Computed values

Task: estimate the DFT (r2SCAN) result for MgO (Fm-3m).
Answer: calculated band-gap energy 5.68 eV
Measurements on it find a band gap of 8.0 eV (NaCl type).

Q: What does r²SCAN+rVV10 give for wurtz-stannite Ag2CdSiS4?
A: The compression modulus is 64 GPa.

Q: What does DFT (r2SCAN) give for Sr2NiNbO6 (I4/m)?
A: The V/N is 12.0 Å^3/atom.

Q: What does DFT (r2SCAN) give for Ba5Pb3 (I4/mcm)?
A: The net spin moment is 0.00 μB per atom.

Task: estimate the DFT (r2SCAN) result for the (110) surface of Ca2TiO4 (I4/mmm) (remark: may be polar).
Answer: specific surface energy 2.71 J/m2

Q: What does DFT (r2SCAN) give for TiSb (P63/mmc)?
A: The density is 6.45 g/cm3, the energy relative to competing phases is 57 meV atom⁻¹, the cohesive energy (E_coh) is 4.12 eV per atom and the DOS at the Fermi level is 0.49 per eV per atom.

Task: estimate the rev-vdW-DF2 result for hafnium triselenide (P21/m).
Answer: V/N 23.4 Å^3/atom

Task: estimate the r²SCAN+rVV10 result for the (111) surface of CuMgInTe3 (Cm).
Answer: specific surface energy 0.53 J/m2

Q: What does r²SCAN+rVV10 give for Pb3AsI3 (P21/m)?
A: The compression modulus is 23 GPa.

Q: What does hybrid DFT (HSE06) give for Sr2La2O5 (Cmcm)?
A: The calculated smallest direct gap is 4.58 eV and the calculated E_g^SOC is 4.48 eV.

Task: estimate the DFT (r2SCAN) result for the (130) surface of La2Ni4Zn5 (Fmmm) (no spin).
Answer: workfunction 3.33 eV

Q: What does DFT (r2SCAN) give for MnZnGe (P4/nmm) (remark: the magnetic order is undecided)?
A: The net spin moment is 0.00 μB per atom.

Task: estimate the DFT (r2SCAN) result for CuNb2O6 (P42/mnm).
Answer: V/N 11.4 Å^3/atom
Experimentally, CuNb2O6 (Pbcn) has a volume of 11.26 Å³/atom (diffraction).

Q: What does r²SCANh give for AgFeF5 (C2/c)?
A: The net spin moment is 0.00 μB per atom.

Q: What does DFT (r2SCAN) give for CuCdAlS3 (Cm)?
A: The formation enthalpy is -0.89 eV per atom.

Task: estimate the DFT (r2SCAN) result for the (001) surface of Y2Ir2Ge (Immm).
Answer: specific surface energy 1.19 J/m2

Q: What does DFT (r2SCAN) give for the (001) surface of FePt6Zn (P4/mmm)?
A: The specific surface energy is 1.91 J/m2.

Q: What does DFT (r2SCAN) give for Ni5In (P6/mmm)?
A: The calculated band-gap energy is 0.00 eV.

Q: What does a Pourbaix diagram (r²SCAN, with tabulated energies of ions and oxides) give for Ti4CN3 (C2/m)?
A: The mole fraction of constituent elements other than O and H leached or evolved as gas at 0 V, pH 0 is 100 %, the volume of O-bearing solid corrosion products normalized to the volume of material consumed (pH 0, 0 V) is 0.0 and the thermodynamic driving force for aqueous decomposition at pH 0 and a potential of 0 V is 1.29 eV per atom.

Task: estimate the r²SCAN+U result for Sc4Cr2O9 (P-3c1).
Answer: compression modulus 198 GPa

Task: estimate the DFT (r2SCAN) result for bismuth sesquioxide (P-3m1).
Answer: net spin moment 0.00 μB per atom

Q: What does r²SCAN+U give for A-site-ordered perovskite LaCu3Fe4O12?
A: The site magnetic moment (max.) is 3.92 μ_B, the J_s is 0.00 T and the E(lowest non-FM order) − E(FM) is -186 meV per magnetic atom.
Measurements on LaCu3Fe4O12 (Im-3) find an ordered moment of 4 μB (for Fe, 50 K, neutron powder diffraction).

Task: estimate the DFT (r2SCAN) result for A15 V3Ir.
Answer: density 10.65 g/cm3, energy relative to competing phases -146 meV atom⁻¹, cohesive energy (E_coh) 5.85 eV per atom and DOS at the Fermi level 0.45 per eV per atom

Task: estimate the r²SCAN+rVV10 result for the (10-11) surface of Föppl-structure dilithium peroxide.
Answer: specific surface energy 1.03 J/m2

Task: estimate the r²SCAN+rVV10 result for the (10-11) surface of ordered Sn0.25Ge0.75Te (R3m).
Answer: specific surface energy 0.35 J/m2

Q: What does DFT (r2SCAN) give for Hf3C2Sb (P63/mmc)?
A: The density is 12.05 g/cm3, the energy relative to competing phases is 3 meV atom⁻¹, the cohesive energy (E_coh) is 7.11 eV per atom and the DOS at the Fermi level is 0.32 per eV per atom.

Q: What does the RPA on the spins' coupling (on r²SCAN+U's orbitals) give for tetragonal spinel cupric chromite?
A: The E_AFM − E_FM (RPA) is -66 meV per magnetic atom.

Task: estimate the DFT (r2SCAN) result for TlCu3S2 (C2/m).
Answer: modulus of rigidity 17 GPa and tensile modulus 47 GPa

Task: estimate the DFT (r2SCAN) result for half-Heusler TaCoSn.
Answer: net spin moment 0.00 μB per atom

Q: What does DFT (r2SCAN) give for Ba2Mg3H10 (C2/m)?
A: The formation enthalpy is -0.47 eV per atom.

Task: estimate the r²SCAN+rVV10 result for gallium sesquitelluride (Cc).
Answer: compression modulus 31 GPa

Q: What does r²SCAN+rVV10 give for the (010) surface of ordered Ba0.5Ca0.5P2O6 (P21/c) (remark: perhaps lowered by a distortion)?
A: The specific surface energy is 0.69 J/m2.